DD-r2SCANH predicts that C5H4N2O2 [P21/m, no. 11] (at 4 GPa) has a calculated band gap of 5.64 eV.

HSE06 gives Be2Si2NAs3 [C2, no. 5] a density of 4.204 g/cm³, a mean distance to the nearest neighbour of 1.973 Å, a lattice constant a of 10.99 Å, a lattice constant b of 5.033 Å, a lattice constant c of 5.004 Å and a β of the conventional cell of 116.7 °.

AM05 gives Rh5Au [P4/mmm, no. 123] a density of states within about 0.2 eV of the Fermi level of 1.353 states/eV per atom.

SG4 predicts that HfPtAu7 [Imm2] has a volume of 17.0 Å³/atom.

r2SCAN predicts that MoCo3B2 [P6/mmm, no. 191] (on the lattice of NbCo3B2) (remark: doubtful) has a magnetic moment of 0.27 μB/atom.

PBEsol predicts that Cu4Al [P213, no. 198] (+2% biaxial strain in the (001) plane) has a reflectance at 589 nm of 66.44 %, a refractive index at 589 nm of 2.407, an extinction coefficient at 589 nm of 4.133, a refractive index at 193 nm of 1.148 and an extinction coefficient at 193 nm of 1.738.

r2SCAN predicts that PuTl3 [Pm-3m, no. 221] has a density of states within about 0.4 eV of the Fermi level of 1.542 states/eV per atom and a largest spin moment on one atom of 5.615 μB.

PBEsol+SOC predicts that BeMg2SeTe2 [Imm2, no. 44] (-2.4% biaxial strain in the (010) plane) has a calculated band gap of 1.27 eV.

r2SCAN predicts that PtPdIr6Si4 [Pm, no. 6] has a volume of 13.7 Å³/atom.

PBEsol predicts that CaScMn2Ge2 [P-3m1] (spins up-up-down) has a mean distance to the nearest neighbour of 2.659 Å.

rigid-ion Morse (force field) predicts that SiO2 [I4/m, no. 87] has a volume of 10.7 Å³/atom. Experimentally, SiO2 (P3221) has a volume of 12.55 Å³/atom (diffraction).

B1WC gives SiC [P3m1, no. 156] (-2% uniaxial strain along [1-100]) an onset of strong absorption (10 per μm) of 5.630 eV, a reflectance at 589 nm of 18.98 %, a refractive index at 589 nm of 2.544, an extinction coefficient at 589 nm of 0.000, a refractive index at 193 nm of 3.725 and an extinction coefficient at 193 nm of 0.631. In experiments on unstrained SiC (moissanite, P63mc), the refractive index is 2.69 (single crystal).

PET-OMAD-S (machine-learned potential) predicts that TiZnCu [P6/mmm, no. 191] has a bulk modulus of 122 GPa.

AM05+U predicts that LiCaBN2 [I-4m2, no. 119] has a bulk modulus of 62 GPa.

vdW-DF2 gives CeSF [P4/nmm, no. 129] a density of states within about 0.2 eV of the Fermi level of 1.796 states/eV per atom, a spin polarisation near the Fermi level of 99.96 % and a largest spin moment on one atom of 0.980 μB.

r2SCAN predicts that kesterite-type Cu2ZnSnSe4 (-2% uniaxial strain along [100]) has a volume of 23.0 Å³/atom. In experiments on unstrained Cu2ZnSnSe4 (I-42m), the volume is 22.93 Å³/atom (diffraction).